Simulation summary

| Formula | Space group | System | Functional | Result | experiment |
|---|---|---|---|---|---|
| monoclinic CN2NbTaTi | Pm | m/n superlattice, m = 1, n = 1 | r2SCAN | volumetric mass density 8.853 g/cm3; avg. NN distance rNN 2.095 Å; lattice parameter a 5.113 Å; lattice parameter b 2.890 Å; unit-cell edge length c 5.254 Å; β angle of the conventional unit cell 119.1 degrees | - |
| PbFCl-type BaBrF | - | - | PBEsol | volumetric mass density 5.290 g/cm3; avg. NN distance rNN 2.894 Å; lattice parameter a 4.474 Å; unit-cell edge length c 7.410 Å; Br–neighbour distance averaged over the 18 closest atoms 3.775 Å | density 4.96 g/cm³ (tetragonal), a = 4.508 Å |
| trigonal InN3Sc2 | P3m1 | - | PBEsol | volumetric mass density 4.667 g/cm3; avg. NN distance rNN 2.100 Å; lattice parameter a 3.471 Å; unit-cell edge length c 8.416 Å; Sc–neighbour distance averaged over the 4 closest atoms 2.101 Å | - |
| Zr4C2SeS | P-6m2 | 1 + 1 superlattice | r2SCAN | volumetric mass density 6.482 g/cm3; avg. NN distance rNN 2.437 Å; lattice parameter a 3.454 Å; unit-cell edge length c 12.39 Å; S–neighbour distance averaged over the 6 closest atoms 2.701 Å; Se–neighbour distance averaged over the 6 closest atoms 2.790 Å | - |
| hexagonal ordered Rb0.5Li0.5Se | P6_3/mmc | - | PBEsol | volumetric mass density 3.733 g/cm3; avg. NN distance rNN 2.833 Å; lattice parameter a 5.108 Å; unit-cell edge length c 9.854 Å; Rb–neighbour distance averaged over the 6 closest atoms 3.197 Å | - |
| HfZrTi2N2 | P21 | 2 + 2 superlattice | PBE | volumetric mass density 7.687 g/cm3; avg. NN distance rNN 2.149 Å; lattice parameter a 5.215 Å; lattice parameter b 5.150 Å; unit-cell edge length c 6.329 Å; β angle of the conventional unit cell 90.01 degrees | - |
| ScAlB2N4 | P3m1 | 1 + 1 superlattice | PBEsol | volumetric mass density 3.452 g/cm3; avg. NN distance rNN 1.667 Å; lattice parameter a 2.922 Å; unit-cell edge length c 9.730 Å; Al–neighbour distance averaged over the 4 closest atoms 1.838 Å; Sc–neighbour distance averaged over the 4 closest atoms 1.998 Å | - |
| tetragonal AlGaInSb3 | P-4m2 | m/n superlattice, m = 1, n = 1 | PBE | volumetric mass density 4.961 g/cm3; avg. NN distance rNN 2.733 Å; lattice parameter a 4.498 Å; unit-cell edge length c 19.09 Å; In–neighbour distance averaged over the 4 closest atoms 2.840 Å; Al–neighbour distance averaged over the 4 closest atoms 2.713 Å | - |
| SnGeSeS | Pm | 2 + 2 superlattice | PBE | volumetric mass density 5.139 g/cm3; avg. NN distance rNN 2.674 Å; lattice parameter a 7.012 Å; lattice parameter b 4.036 Å; unit-cell edge length c 14.00 Å; β angle of the conventional unit cell 99.50 degrees | - |
| monoclinic CoFe2Mn2NiPt2 | Pc | m/n superlattice, m = 2, n = 2 | PBEsol | volumetric mass density 12.05 g/cm3; avg. NN distance rNN 2.489 Å; lattice parameter a 8.344 Å; lattice parameter b 5.310 Å; unit-cell edge length c 4.613 Å; β angle of the conventional unit cell 100.5 degrees | - |
| Y2MnNiO6 | P-6m2 | 1 + 1 superlattice | LDA | volumetric mass density 5.548 g/cm3; avg. NN distance rNN 1.925 Å; lattice parameter a 3.476 Å; unit-cell edge length c 11.08 Å; Mn–neighbour distance averaged over the 5 closest atoms 1.932 Å; Ni–neighbour distance averaged over the 5 closest atoms 1.926 Å | - |
| wurtzite GaSb | P6_3mc | - | r2SCAN | volumetric mass density 5.516 g/cm3; avg. NN distance rNN 2.652 Å; lattice parameter a 4.321 Å; unit-cell edge length c 7.129 Å; Ga–neighbour distance averaged over the 4 closest atoms 2.655 Å | GaSb (F-43m): density 5.61 g/cm³ (300 K) |
| AlB2-type B2Ta | P6/mmm | - | PBEsol | volumetric mass density 12.39 g/cm3; avg. NN distance rNN 1.997 Å; lattice parameter a 3.088 Å; unit-cell edge length c 3.288 Å; Ta–neighbour distance averaged over the 12 closest atoms 2.425 Å | density 12.6 g/cm³ (AlB2 type, X-ray), a = 3.088 Å (AlB2 type, X-ray diffraction) |
| Zn2TeS | P-4m2 | - | PBE | volumetric mass density 4.897 g/cm3; avg. NN distance rNN 2.473 Å; lattice parameter a 4.121 Å; unit-cell edge length c 5.799 Å; Te–neighbour distance averaged over the 4 closest atoms 2.625 Å | - |
| tetragonal GePdPtSiTi2 | P-4m2 | m/n superlattice, m = 2, n = 2 | PBE | volumetric mass density 7.926 g/cm3; avg. NN distance rNN 2.558 Å; lattice parameter a 4.193 Å; unit-cell edge length c 11.87 Å; Pt–neighbour distance averaged over the 8 closest atoms 2.573 Å; Pd–neighbour distance averaged over the 8 closest atoms 2.564 Å | - |
| Pd2SiGe | Pmc21 | 1 + 1 superlattice | PBEsol | volumetric mass density 8.553 g/cm3; avg. NN distance rNN 2.453 Å; lattice parameter a 3.519 Å; lattice parameter b 6.154 Å; unit-cell edge length c 5.623 Å; Ge–neighbour distance averaged over the 8 closest atoms 2.620 Å | - |